Calculated properties

1. orthorhombic Ge2 Mo1 Nb1 Si2 in Amm2: SevenNet-l3i5 (machine-learned potential) (remark: without LO-TO splitting) top optical phonon 402 cm-1
2. L10 NiFe, [001], [100] shear strain component = +2.4%: HISS (remark: doubtful: it relaxed to a cell whose proportions differ from the given one's by over 8%; without LO-TO splitting) top optical phonon 284 cm-1
3. MgPb2I6 in C2/m: r2SCAN+D3(BJ) (remark: without LO-TO splitting) top optical phonon 204 cm-1
4. Al5P2As3 in I-4m2, -1% biaxial strain in the (110) plane: PBEsol (remark: without LO-TO splitting) top optical phonon 443 cm-1
5. Cd4SeSPo2 in I-4: optB88-vdW (remark: without LO-TO splitting) top optical phonon 240 cm-1
6. tetragonal Ga2 Zn1 Zr1 in P4/mmm: BEEF-vdW (remark: without LO-TO splitting) top optical phonon 232 cm-1
7. orthorhombic Cd1 Hf2 N1 in Cmcm: PBEsol (remark: without LO-TO splitting) top optical phonon 565 cm-1
8. hexagonal Ir3 Ta1 in P6₃/mmc: MACE-MPA-0 (machine-learned potential) (remark: without LO-TO splitting) top optical phonon 188 cm-1
9. orthorhombic Al1 Au1 Ta2 in Cmm2: PBEsol (remark: without LO-TO splitting) top optical phonon 289 cm-1
10. HgSnBi2 in I-42d: r2SCAN (remark: without LO-TO splitting) top optical phonon 145 cm-1
11. Al3PAs2 in I-4m2: SG4 (remark: without LO-TO splitting) top optical phonon 424 cm-1
12. LiSn2I5 in C2, +2% uniaxial strain along [100], other dimensions held: r2SCAN (remark: without LO-TO splitting) top optical phonon 205 cm-1
13. rutile (TiO₂): HSE06 (remark: without LO-TO splitting) top optical phonon 829 cm-1; vs experimental value: highest zone-centre phonon = 828 cm⁻¹ (300 K, polarised Raman)
14. rhombohedral Cu1 O1 Sc2 in R3m, +3% biaxial strain parallel to (0001), zero out-of-plane strain: SevenNet-0 (machine-learned potential) (remark: without LO-TO splitting) top optical phonon 318 cm-1
15. tetragonal Cu2 Mg1 Sn1 in P4/mmm: PBEsol (remark: without LO-TO splitting) top optical phonon 272 cm-1
16. monoclinic Al1 As2 Ga2 In1 Sb2 in Cm, -3% axial strain in the [001] direction: SevenNet-0 (machine-learned potential) (remark: without LO-TO splitting) top optical phonon 304 cm-1
17. rhombohedral Cu1 Ir1 Sr1 Zn1 in R3m: MACE-MPA-0 (machine-learned potential) (remark: without LO-TO splitting) top optical phonon 208 cm-1
18. tetragonal Au1 Cu2 S4 Sb1 in I4̄2m, -2% axial strain in the [001] direction: r2SCAN (remark: without LO-TO splitting) top optical phonon 323 cm-1
19. fluorite-type PtAl₂, +2.4% axial strain in the [111] direction: rVV10+SOC (remark: without LO-TO splitting) top optical phonon 272 cm-1
20. tetragonal Ag2 Be1 S4 Ti1 in I4̄2m: PBEsol (remark: without LO-TO splitting) top optical phonon 478 cm-1
21. Hg3Zn5S5Se3 in P3m1, +2.4% biaxial strain in the (0001) plane: Stillinger-Weber (force field) (remark: without LO-TO splitting) top optical phonon 440 cm-1
22. tetragonal Al1 As1 Ga4 Sb4 in I4̄m2: LDA (remark: without LO-TO splitting) top optical phonon 345 cm-1
23. tetragonal Mo2 Ni1 Si2 in P4/mbm: PBEsol (remark: without LO-TO splitting) top optical phonon 525 cm-1
24. Zr2AgAl in Pmm2: PET-MAD-S 1.6 (machine-learned potential) (remark: doubtful: it relaxed to a cell whose proportions differ from the given one's by over 8%; without LO-TO splitting) top optical phonon 297 cm-1
25. YbNi2Si2 in I4/mmm, +0.75% biaxial strain in the (100) plane: PBEsol (remark: without LO-TO splitting) top optical phonon 384 cm-1
26. orthorhombic Ca1 La1 Mg4 in Immm: PET-OMat-S (machine-learned potential) (remark: without LO-TO splitting) top optical phonon 222 cm-1
27. rhombohedral As4 Se3 in R3̄m, under 4.5 GPa: rVV10 (remark: without LO-TO splitting) top optical phonon 260 cm-1
28. Lu2AsBi in R-3m: PBEsol (remark: without LO-TO splitting) top optical phonon 172 cm-1
29. monoclinic Al1 Nb1 O4 in P2₁/c: SevenNet-0 (machine-learned potential) (remark: without LO-TO splitting) top optical phonon 814 cm-1
30. cubic Mo1 Ru1 Ta1 W1 in F4̄3m: LDA (remark: without LO-TO splitting) top optical phonon 234 cm-1
31. Al2PbBr6 in R3: r2SCAN+D3(BJ) (remark: without LO-TO splitting) top optical phonon 479 cm-1
32. tetragonal Ag1 Bi1 F4 in I4₁/amd: r2SCAN (remark: without LO-TO splitting) top optical phonon 418 cm-1